First-principles data

formula	symmetry	case	functional	remark	result	observed
C6H12N4O8Ge	P-1	-	TPSSh	-	calculated E_g (direct) 4.157 eV	-
Sr3SiO	Pnma	-1.2% biaxial strain in the (001) plane	GGA-PBEsol	doubtful: the gap is so narrow that the bands may be inverted	average electron effective mass 0.09 m₀	-
AlIn5P4Sb2	Pm	-	HSE06	-	calculated energy band gap 0.41 eV	-
CaTiF6 (calcium fluorotitanate)	R-3m	-	r²SCAN	-	heat of formation -3.83 eV/atom	-
indium gallium phosphide (In2Ga3P5)	Cm	uniaxial [010] strain of -1.2%	HSE06	-	longest P bond length in the first coordination shell 2.543 Å; average lateral strain 0.292 %	-
C18H10Cl2O2Se2	P-1	-	HSE06+D3	-	V/N 11.8 A^3/atom	-
Sn3ZrS7Te	P3m1	uniaxial [1-100] strain of -0.8%	vdW-DF2	-	DOS near E_F (about ±0.4 eV) 0.190 states/eV per atom	-
cubic perovskite potassium trifluoronickelate	-	-	GGA-PBEsol	-	largest on-site spin moment 1.538 μB	ordered moment 2.2 μB (perovskite, for Ni)
La-Zn-Al compound La4Zn2Al	R-3m	-	GGA-PBEsol	-	heat of formation -0.19 eV/atom	-
C26H12Cl4GaS14	P2_1/m	-	rVV10	-	calculated energy band gap 0.00 eV	-
FeSi-type ZrSb	-	-	r²SCAN	-	calculated energy band gap 0.00 eV	-
Eu4Sb2O	I4/mmm	-	PBEsol+SOC	doubtful: the average over energy may be far from the value at the Fermi level itself, and can even change the other way	DOS near E_F (about ±0.2 eV) 1.634 states/eV per atom	-
LuK3H2F4	C2/m	at the lattice parameters of K3ScH2F4	HSE06	-	average nearest-neighbor distance 2.258 Å; ⟨d_NN⟩ (Lu site, 6-fold coordination) 2.116 Å	-
ZnBeGe2N4	Ama2	-	r²SCAN	-	average electron effective mass 0.23 m₀	-
hafnium zirconium nitride (HfZr2N)	Immm	+0.75% (001) biaxial strain	r²SCAN	-	V/N 18.3 A^3/atom	-
lead strontium scandium oxide (PbSrSc4O8)	P-31m	at the lattice parameters of BaSrSc4O8	HSE06	-	average nearest-neighbor distance 2.076 Å; ⟨d_NN⟩ (Pb site, 12-fold coordination) 3.200 Å	-
Y6AsS4	Cmcm	-	GGA-PBEsol	-	DOS near E_F (about ±0.4 eV) 0.574 states/eV per atom	-
Pd-Ga compound Pd3Ga7	Im-3m	-	GGA-PBEsol	doubtful	DOS near E_F (about ±0.4 eV) 0.274 states/eV per atom	-
Sn2PbSe2Te	P3m1	-	PET-OMAD-S (machine-learned potential)	-	V/N 28.5 A^3/atom	-
face-centered cubic argon	-	-	r2SCAN+D4	doubtful	harmonic mean of the directional hole effective masses 2.810 m₀	-
Cd-Ag compound CdAg3	Cmcm	-	PBEsol+D3(BJ)	-	DOS near E_F (about ±0.2 eV) 0.236 states/eV per atom	-
iron cobalt silicide (Fe3CoSi4)	R3	+3.6% equibiaxial strain in (0001), other strain components zero	HSE06	-	DOS near E_F (about ±0.2 eV) 0.213 states/eV per atom; spin polarization near the Fermi level 22.86 %; largest on-site spin moment 1.966 μB	-
CsAsH	C2/m	-	HSE06	-	calculated energy band gap 1.23 eV	-
TlMnF3	Pm-3m	-2% uniaxial strain along [001]	B3PW91	-	largest on-site spin moment 4.601 μB	unstrained TlMnF3 (Pm-3m): ordered moment 4.9 μB (for Mn, neutron powder diffraction)
Na2SeS	P63mc	+0.8% biaxial strain in the (10-10) plane	r²SCAN	-	harmonic mean of the directional hole effective masses 0.838 m₀; strain energy 0.357 meV/atom; mean in-plane stress (negative in compression) 0.376 GPa	-
hafnium tin oxide (Hf3SnO2)	C2/m	-	r²SCAN	-	heat of formation -1.61 eV/atom	-
C5H8Se3	C2/c	-	optB88-vdW	-	average electron effective mass 2.23 m₀	-
lutetium oxide (Lu2O)	P-3m1	-	r²SCAN	-	DOS near E_F (about ±0.2 eV) 0.921 states/eV per atom; Fermi-surface average of v_F 3.290 10⁵ m/s; Voigt–Reuss–Hill shear modulus 56.40 GPa; Young's modulus (Voigt–Reuss–Hill average) 142.2 GPa; elastic stiffness constant C11 178.9 GPa; elastic stiffness constant C12 50.91 GPa	-
Ni7CoSi2Ge2	Pm	-2% (010) biaxial strain	r²SCAN	-	V/N 10.9 A^3/atom	-
Hg2STe	Pmc2_1	-	WC	-	V/N 29.9 A^3/atom	-
Pt5Se6Te4	P-3m1	-	rVV10	-	bulk modulus B 57 GPa	-
TiLa2N2Te2	I4/mmm	at the lattice parameters of La2TiN2Se2	revTPSS	-	DOS near E_F (about ±0.2 eV) 0.068 states/eV per atom	-